Computed values

According to DFT (LDA), PdPtNi2 [Cmmm] (on the lattice of FePtNi2) has a net magnetic moment of 0.45 μB per atom.
At the SevenNet-0 (machine-learned potential) level, double perovskite cesium silver antimony chloride [No. 225] shows a volume of 32.0 Å³ per atom. Experiment gives it a volume of 30.32 Å³/atom (213 K, diffraction).
At the DFT-PBE level, TaNbO5 [Pm] (-1.2% biaxial strain in the (010) plane) shows a calculated smallest direct gap of 2.290 eV.
According to PBE+U, monoclinic O7 Rb1 Sb1 V2 [No. 13] has a volume of 14.3 Å³ per atom.
At the DFT (LDA) level, Sn2SSe [R-3m] shows a bulk modulus of 61 GPa.
According to DFT (r2SCAN), tetragonal NbH (niobium monohydride) [No. 139] (+1.5% biaxial strain in the (001) plane) has a density of states within about 0.2 eV of the Fermi level of 0.355 states/eV per atom, a mean Fermi velocity of 6.266 10⁵ m/s, an energy relative to the unstrained cell of 3.780 meV/atom and a mean in-plane stress, positive in tension of 4.741 GPa.
According to DFT (LDA), hcp lanthanum has a lowest optical phonon at the zone centre (negative if imaginary) of 32.22 cm⁻¹.
According to DFT-PBEsol, cubic CaB₆ (calcium hexaboride) [No. 221] has a density of 2.476 g/cm³, a mean distance to the nearest neighbour of 1.860 Å, a lattice constant a of 4.129 Å and a mean distance from the Ca site to its 24 nearest neighbours of 3.036 Å. Measurements on it find a density of 2.43 g/cm³ (theoretical density) and a = 4.152 Å.
According to DFT (LDA), a sheet of GeScSbTe4 has a calculated smallest direct gap of 0.742 eV.
At the HSE06@PBE level, orthorhombic Pb1 S1 Sn1 Te1 [No. 31] (-1% biaxial strain in the (010) plane) shows a calculated smallest direct gap of 0.979 eV.
According to GW (G0W0@PBE), thortveitite (scandium disilicate) has a calculated band gap of 7.18 eV.
According to DFT (LDA), rhombohedral Al1 As3 Ga4 P2 [No. 160] has a lattice constant a of 3.914 Å, a lattice constant c of 47.89 Å, a density of 4.646 g/cm³, a mean distance to the nearest neighbour of 2.383 Å, a shortest distance from Ga to its first shell of neighbours of 2.345 Å and a longest distance from Ga to its first shell of neighbours of 2.429 Å.